r2SCAN+rVV10 run on orthorhombic BiMn3Na3P2 (Pmmn, no. 59) finished: density = 4.49 g/cm³, cohesive energy = 3.15 eV/atom
r2SCAN+rVV10 run on trigonal Bi2Pb2Te5 (P-3m1, no. 164) finished: volume = 34.6 Å³/atom
r²SCAN run on LiClO3 (Pmn21) finished: formation energy = -0.70 eV/atom; vs measured: LiClO3 (phase not stated): formation enthalpy = -88.2 kcal/mol, or -0.765 eV/atom (298 K)
r2SCAN, on the structure from r2SCAN run on rhombohedral magnesium cyanamide (R-3m, no. 166) finished: electronic permittivity in r2SCAN = 3.21
PBE run on trigonal Au3RbSe2 (P-3m1, no. 164) finished: volume = 32.1 Å³/atom; vs measured: volume = 28.17 Å³/atom (diffraction)
HSE06 run on tetragonal cesium tetrafluoroaluminate (I41/amd, no. 141) finished: formation energy = -3.46 eV/atom
r²SCAN run on rhombohedral Ba2Hg3O7Sr2 (R-3m, no. 166) finished: net magnetic moment = 0.00 μB/atom
HSE06 run on cubic Ca3F3N (Pm-3m, no. 221) finished: theoretical least direct gap = 3.37 eV
HSE06 run on CuNbN2 (R-3m) finished: theoretical least direct gap = 1.47 eV
r2SCAN linear response run on tetragonal CoCu2O2Se2Sr2 (I4/mmm, no. 139) finished: magnon bandwidth by linear response = 58 meV, Curie-Weiss temperature by linear response = -205 K, magnon speed by linear response = 23.6 km/s
r²SCAN run on tetragonal ScSi2Yb2 (P4/mbm, no. 127) finished: shear modulus = 55.9 GPa, Young's modulus = 132 GPa
PBE run on tetragonal AuNaS (P42/ncm, no. 138) finished: formation energy = -0.67 eV/atom
r2SCAN+rVV10 run on Rb2IBr (R-3m) finished: net magnetic moment = 0.00 μB/atom
r²SCAN run on Li3Mn2SnAs (P4mm) finished: energy above competing phases = 22 meV/atom
r²SCAN run on cubic BPbY3 (Pm-3m, no. 221) finished: density = 6.28 g/cm³, energy above competing phases = 30 meV/atom, cohesive energy = 4.83 eV/atom, states at Fermi level = 0.25 per eV per atom
r²SCAN run on Mg2Cu2ZnSi (Ama2) finished: volume = 14.5 Å³/atom
r2SCAN+rVV10 run on cubic BiEuPt (F-43m, no. 216) finished: theoretical band gap = 0.00 eV
r²SCAN run on Re6Co16Si7 (Fm-3m) (remark: the magnetic order is undecided) finished: largest atomic moment = 1.29 μB, magnetisation = 0.58 T, size of the spin polarisation at Fermi level = 62 %
r2SCAN+rVV10 run on LiPbBr3 (R-3) finished: density = 5.09 g/cm³, energy above competing phases = 48 meV/atom, cohesive energy = 3.11 eV/atom
r2SCAN+rVV10 run on tetragonal BiLuTh (P4/nmm, no. 129) finished: bulk modulus = 77 GPa
r²SCAN run on C15 Ru2Th finished: formation energy = -0.30 eV/atom; vs measured: formation enthalpy = -86.69 kJ/mol (high-temperature direct synthesis calorimetry)
r²SCAN run on layered perovskite LaLiO4Ti finished: density = 4.98 g/cm³, energy above competing phases = 23 meV/atom, cohesive energy = 6.39 eV/atom
r2SCAN+U run on VOF2 (Pna21) finished: volume = 12.7 Å³/atom
HSE06 run on orthorhombic aluminum oxyhydroxide (Pmn21, no. 31) finished: theoretical band gap = 7.95 eV